DFT-HSE06 predicts that Hg3Zn2STe4 (Cm, monoclinic) has a mean atomic volume of 30.6 Å³/atom.
DFT (LDA) gives Sr5MgO6 (strontium magnesium oxide) (C2/m, monoclinic) (+3% (100) biaxial strain) a mean atomic volume of 15.8 Å³/atom.
DFT-r2SCAN gives NaAgLiRhH6 (F-43m, cubic) a mean atomic volume of 8.9 Å³/atom.
LAK gives TiV2Ru intermetallic (F-43m, cubic) (P = 3 GPa) a mean atomic volume of 14.2 Å³/atom.
DFT-HSE06 predicts that half-Heusler CoNbSb has a mean atomic volume of 17.1 Å³/atom.
SevenNet-l3i5 (machine-learned potential) gives Ca2IrPtN2 (calcium iridium platinum nitride) (Pmmm, orthorhombic) a mean atomic volume of 16.7 Å³/atom.
r²SCAN+SOC gives V5Au intermetallic (Cmmm, orthorhombic) a mean atomic volume of 13.8 Å³/atom.
Stillinger-Weber (force field) predicts that Hg2Zn3S2Te3 (R3m, rhombohedral) (-0.5% (10-10) biaxial strain) has a mean atomic volume of 26.5 Å³/atom.
optPBE-vdW predicts that Sr2IrGaN (strontium iridium gallium nitride) (P4/mmm, tetragonal) has a mean atomic volume of 22.9 Å³/atom.
DFT (LDA) gives Cs2CdS2 (Ibam) a mean atomic volume of 32.6 Å³/atom.
DFT-PBEsol predicts that GaAlB2N4 (R3m, rhombohedral) (+1% (0001) biaxial strain) has a mean atomic volume of 8.5 Å³/atom.
In experiments on In (I4/mmm), the volume is 26.14 Å³/atom (diffraction). r²SCAN+rVV10 predicts that hcp indium (P6_3/mmc, hexagonal) has a mean atomic volume of 25.9 Å³/atom.
DFT-PBEsol predicts that InAl3AsSb3 (Cm, monoclinic) (P = 3 GPa) has a mean atomic volume of 27.4 Å³/atom.
In the lab, CO2 (Pa-3) at ambient pressure shows a volume of 14.82 Å³/atom (150 K, diffraction). HSE06+D3 predicts that carbon dioxide (CO2) (P4_2/mnm, tetragonal) (P = 4 GPa) has a mean atomic volume of 11.8 Å³/atom.
Measurements on GeSe (Pnma) find a volume of 22.57 Å³/atom (diffraction). rVV10 predicts that GeSe (P3m1) (remark: doubtful: it relaxed to a cell whose proportions differ from the given one's by over 8%) has a mean atomic volume of 27.1 Å³/atom.
DFT-r2SCAN gives Hg2ZnSe3 (P3m1) (at 8 GPa) a mean atomic volume of 24.2 Å³/atom.
vdW-DF predicts that Pt5SnSi (platinum tin silicide) (P4/mmm, tetragonal) has a mean atomic volume of 17.1 Å³/atom.
DFT-HSE06 gives Ca3AlO (calcium aluminum oxide) (Pm-3m, cubic) a mean atomic volume of 22.6 Å³/atom.
HISS gives HfSc2Au (P4/mmm) a mean atomic volume of 21.7 Å³/atom.
DFT-HSE06 predicts that Ba2RuAlO6 (Fm-3m) (remark: not the ground state) has a mean atomic volume of 12.2 Å³/atom.
MS-B86bl predicts that Y6Al2C (yttrium aluminum carbide) (Fm-3m, cubic) has a mean atomic volume of 25.7 Å³/atom.
HSE12+SOC predicts that ZnHgGe2O6 (R3, rhombohedral) has a mean atomic volume of 10.0 Å³/atom.
DFT-PBEsol gives InGaAsSb (I2_12_12_1, orthorhombic) a mean atomic volume of 28.3 Å³/atom.
DFT-r2SCAN gives Pb4SeTe3 (P4/mmm) (+1.5% biaxial strain in the (110) plane) a mean atomic volume of 34.6 Å³/atom.